DFT results

Within GGA-PBEsol, GaAlAs2 (#8) is found to have a volume of 22.8 Å^3/atom.

InAl5N3As3 (#156) (under 6 GPa) was studied in PBE+D3(BJ), where its volume equals 15.2 Å^3/atom.

Within GGA-PBE, gamma-tellurium dioxide (#19) (+2% isotropic strain within the (100) plane) is found to have a volume of 17.5 Å^3/atom. Experimentally, unstrained TeO2 (P212121) has a volume of 15.23 Å³/atom (diffraction).

CuAl (#221) was studied in GGA-PBEsol, where its volume equals 13.0 Å^3/atom. Experiment gives CuAl (C2/m) a volume of 14.03 Å³/atom (diffraction).

Within vdW-DF-cx, SnGeSe2 (#36) is found to have a volume of 25.8 Å^3/atom.

Within MACE-MPA-0 (machine-learned potential), Hf3SnO8 (#38) is found to have a volume of 11.4 Å^3/atom.

LaTi2TaO8 (#119) was studied in GGA-PBE, where its volume equals 13.4 Å^3/atom.

Within PET-MAD-S 1.6 (machine-learned potential), wurtzite tin carbide is found to have a volume of 16.1 Å^3/atom.

Within rigid-ion Morse (force field), MgZn3O4 (#156) (+1% isotropic strain within the (11-20) plane) is found to have a volume of 11.8 Å^3/atom.

Ru2PtAgAl (I4mm) (+3% uniaxial strain along [110]) was studied in WC, where its volume equals 14.6 Å^3/atom.

In2Sb2Se3Te3 (#44) (-3% uniaxial deformation along [001]) was studied in r²SCAN, where its volume equals 28.2 Å^3/atom.

Nb3AsP2 (#44) (+1% uniaxial deformation along [100]) was studied in PET-OMat-S (machine-learned potential), where its volume equals 16.8 Å^3/atom.

Within SevenNet-0 (machine-learned potential), CuCo3 (#166) is found to have a volume of 11.1 Å^3/atom.

GaN (P63/mmc) (started as NiAs type) was studied in LDA, where its volume equals 9.5 Å^3/atom. In the lab, GaN (P63mc) shows a volume of 11.52 Å³/atom (diffraction).

Within PET-OMat-S (machine-learned potential), lanthanum disulfide (#129) is found to have a volume of 22.6 Å^3/atom. When LaS2 (Pnma) is measured, the volume is 22.93 Å³/atom (diffraction).

Within GGA-PBE, Ge7S2Se5 (#166) is found to have a volume of 21.9 Å^3/atom.